DFT results

Crystal; Space group; Case; Method; Result; experiment
In2Ga3Al3N8; Cm; uniaxial [001] strain of +0.5%; DFT-PBE; "lattice constant a 21.95 Å; lattice constant b 3.258 Å; lattice constant c 5.726 Å; density 5.301 g/cm³; mean distance to the nearest neighbour 1.949 Å; shortest distance from In to its first shell of neighbours 2.105 Å"; -
NaV6Cu2O12; P-3; -; PBE+U; "lattice constant a 9.396 Å; lattice constant c 3.082 Å"; -
Nb2O5 (niobia); Pmmn; uniaxial [001] strain of -1%; DFT-PBEsol; "lattice constant a 3.823 Å; lattice constant b 12.92 Å; lattice constant c 3.913 Å; density 4.567 g/cm³; mean distance to the nearest neighbour 1.864 Å; shortest distance from Nb to its first shell of neighbours 1.793 Å"; unstrained Nb2O5 (phase not stated): density = 4.6 g/cm³ (given as specific gravity)
Y3Mn4Ga4; Immm; -; DFT-PBE; "lattice constant a 4.388 Å; lattice constant b 6.689 Å; lattice constant c 14.14 Å"; -
IrAgCuIn; Pmmm; -0.75% (001) biaxial strain; DFT-r2SCAN; "lattice constant a 3.804 Å; lattice constant b 3.906 Å; lattice constant c 4.198 Å; density 12.73 g/cm³; mean distance to the nearest neighbour 2.726 Å; shortest distance from Ir to its first shell of neighbours 2.726 Å"; -
Sr2WO5; Pnma; -; DFT-PBE; "lattice constant a 7.330 Å; lattice constant b 5.600 Å; lattice constant c 11.05 Å; density 6.428 g/cm³; mean distance to the nearest neighbour 2.060 Å; shortest distance from O to its first shell of neighbours 1.851 Å"; -
Na4VTeO6; P-1; -; PBE+U; "lattice constant a 5.554 Å; lattice constant b 5.760 Å; lattice constant c 9.814 Å"; -
Mn4ZnO8; C2/m; -; DFT-PBE; "lattice constant a 10.00 Å; lattice constant b 5.854 Å; lattice constant c 6.042 Å; density 4.648 g/cm³; mean distance to the nearest neighbour 1.945 Å; β of the conventional cell 123.4 °"; -
LiAgS2; Pnnm; -; DFT-PBEsol; "lattice constant a 6.086 Å; lattice constant b 6.662 Å; lattice constant c 3.549 Å; density 4.130 g/cm³; mean distance to the nearest neighbour 2.438 Å"; -
full-Heusler MnFe2Si; -; uniaxial [111] strain of +1.2%; DFT-PBEsol; "lattice constant a 5.533 Å; density 7.636 g/cm³; mean distance to the nearest neighbour 2.387 Å; shortest distance from Mn to its first shell of neighbours 2.390 Å; longest distance from Mn to its first shell of neighbours 2.415 Å; mean transverse strain -0.258 %"; unstrained MnFe2Si (L21, Fm-3m): a = 5.663 Å (298 K)
alpha-trisilicon tetranitride; -; -0.5% (11-20) biaxial strain; DFT-PBEsol; "lattice constant a 7.751 Å; lattice constant c 5.607 Å; density 3.181 g/cm³; mean distance to the nearest neighbour 1.728 Å; shortest distance from Si to its first shell of neighbours 1.721 Å; longest distance from Si to its first shell of neighbours 1.749 Å"; unstrained Si3N4 (α, P31c): a = 7.748 Å (X-ray diffraction), density = 3.2 g/cm³ (ceramic, hot pressed)
karrooite (magnesium dititanate); -; +1% (001) biaxial strain; DFT-PBE; "lattice constant a 3.792 Å; lattice constant b 9.912 Å; lattice constant c 10.04 Å; density 3.521 g/cm³; mean distance to the nearest neighbour 1.911 Å; shortest distance from Ti to its first shell of neighbours 1.824 Å"; "MgTi2O5 (Cmcm): a = 3.745, b = 9.728, c = 9.99 Å (diffraction, on the paper's own axes); unstrained MgTi2O5 (Cmcm): density = 3.66 g/cm³"
WMoO6; P4/nmm; +1% (110) biaxial strain; DFT-PBEsol; "lattice constant a 5.310 Å; lattice constant c 8.058 Å; density 5.493 g/cm³; mean distance to the nearest neighbour 1.806 Å; shortest distance from W to its first shell of neighbours 1.736 Å; longest distance from W to its first shell of neighbours 1.910 Å"; -
Cs2KMn3F9; R3m; -; PBE+U; "lattice constant a 6.321 Å; lattice constant c 23.89 Å"; -
TaMo2N3; P-3m1; -; DFT-r2SCAN; "lattice constant a 3.120 Å; lattice constant c 7.384 Å; density 11.07 g/cm³; mean distance to the nearest neighbour 2.170 Å; shortest distance from N to its first shell of neighbours 2.150 Å; longest distance from N to its first shell of neighbours 2.222 Å"; -
GeSiCSn; P3m1; -; DFT-PBE; "lattice constant a 3.357 Å; lattice constant c 15.13 Å; density 5.204 g/cm³; mean distance to the nearest neighbour 2.219 Å"; -
MgTiGeO5; Amm2; -1.2% biaxial strain in the (010) plane; DFT-PBEsol; "lattice constant a 9.763 Å; lattice constant b 3.719 Å; lattice constant c 9.614 Å; density 4.277 g/cm³; mean distance to the nearest neighbour 1.877 Å; shortest distance from Mg to its first shell of neighbours 1.941 Å"; -
Sc3InN4; R-3m; -3% uniaxial strain along [0001]; DFT-PBEsol; "lattice constant a 3.228 Å; lattice constant c 30.17 Å; density 5.596 g/cm³; mean distance to the nearest neighbour 2.234 Å; shortest distance from N to its first shell of neighbours 2.214 Å; longest distance from N to its first shell of neighbours 2.290 Å"; -
HfVO4; Pc; -; DFT-PBEsol; "lattice constant a 4.884 Å; lattice constant b 4.852 Å; lattice constant c 5.286 Å; density 7.830 g/cm³; mean distance to the nearest neighbour 1.897 Å; β of the conventional cell 96.49 °"; -
CoNi2Cu3Sn2; Pm; uniaxial [100] strain of -3%; DFT-PBEsol; "lattice constant a 4.558 Å; lattice constant b 4.277 Å; lattice constant c 5.278 Å; density 9.754 g/cm³; mean distance to the nearest neighbour 2.561 Å; shortest distance from Co to its first shell of neighbours 2.559 Å"; -
NiSi (nickel monosilicide); Pmmn; -; DFT-r2SCAN; "lattice constant a 2.948 Å; lattice constant b 3.284 Å; lattice constant c 4.671 Å; density 6.374 g/cm³; mean distance to the nearest neighbour 2.335 Å"; "a = 3.027 Å (powder XRD, on the paper's own axes); NiSi (Pnma): density = 5.927 g/cm³ (X-ray)"
Hf2CN; R-3m; +1% biaxial strain in the (0001) plane; DFT-PBEsol; "lattice constant a 3.254 Å; lattice constant c 31.30 Å; density 13.29 g/cm³; mean distance to the nearest neighbour 2.264 Å; shortest distance from C to its first shell of neighbours 2.257 Å; longest distance from C to its first shell of neighbours 2.312 Å"; -
Mn4CoB2Si; I4/mcm; -; DFT-PBE; "lattice constant a 5.567 Å; lattice constant c 10.39 Å"; -
TiFeCoPt; P4mm; -; DFT-PBE; "lattice constant a 3.135 Å; lattice constant c 5.537 Å; density 10.91 g/cm³; mean distance to the nearest neighbour 2.523 Å; shortest distance from Ti to its first shell of neighbours 2.525 Å; longest distance from Ti to its first shell of neighbours 2.646 Å"; -
half-Heusler NiZnSb; -; uniaxial [111] strain of +1.5%; DFT-PBEsol; "lattice constant a 5.858 Å; density 8.125 g/cm³; mean distance to the nearest neighbour 2.531 Å; shortest distance from Ni to its first shell of neighbours 2.531 Å; longest distance from Ni to its first shell of neighbours 2.555 Å; mean transverse strain -0.500 %"; -
fcc metallic silver; -; -; DFT-PBE; "lattice constant a 4.149 Å; density 10.03 g/cm³; mean distance to the nearest neighbour 2.934 Å"; a = 4.09 Å (fcc), density = 10.5 g/cm³ (pure)
Gd2NiP2; P63/mmc; -; PBE+U; "lattice constant a 3.982 Å; lattice constant c 14.44 Å"; -
VMoN2; P-6m2; -; DFT-PBEsol; "lattice constant a 2.779 Å; lattice constant c 10.90 Å; density 7.968 g/cm³; mean distance to the nearest neighbour 2.087 Å; shortest distance from N to its first shell of neighbours 2.047 Å; longest distance from N to its first shell of neighbours 2.161 Å"; -
LaTi3Si4; Pm; -1.2% biaxial strain in the (010) plane; DFT-r2SCAN; "lattice constant a 5.139 Å; lattice constant b 3.728 Å; lattice constant c 7.324 Å; density 4.676 g/cm³; mean distance to the nearest neighbour 2.536 Å; shortest distance from Si to its first shell of neighbours 2.411 Å"; -
Ga5AlAs6; R3; -; DFT-PBE; "lattice constant a 7.036 Å; lattice constant c 20.08 Å; density 4.775 g/cm³; mean distance to the nearest neighbour 2.490 Å; shortest distance from Al to its first shell of neighbours 2.481 Å; longest distance from Al to its first shell of neighbours 2.494 Å"; -
CoTe (cobalt monotelluride); P63/mmc; +1.5% (0001) biaxial strain; DFT-PBE; "lattice constant a 3.970 Å; lattice constant c 5.240 Å; density 8.663 g/cm³; mean distance to the nearest neighbour 2.630 Å; shortest distance from Te to its first shell of neighbours 2.640 Å; longest distance from Te to its first shell of neighbours 2.640 Å"; "unstrained CoTe (B8, P63/mmc): density = 8.77 g/cm³; unstrained CoTe (NiAs type, P63/mmc): a = 3.89, c = 5.36 Å"
KBiS2 (potassium bismuth disulfide); R-3m; P2/m ordered phase, 50% dissimilar pairs; DFT-PBEsol; "lattice constant a 4.363 Å; lattice constant c 20.26 Å; density 4.878 g/cm³; mean distance to the nearest neighbour 2.916 Å"; KBiS2 (R-3m): a = 4.13, c = 22.095 Å (293 K, synchrotron powder diffraction)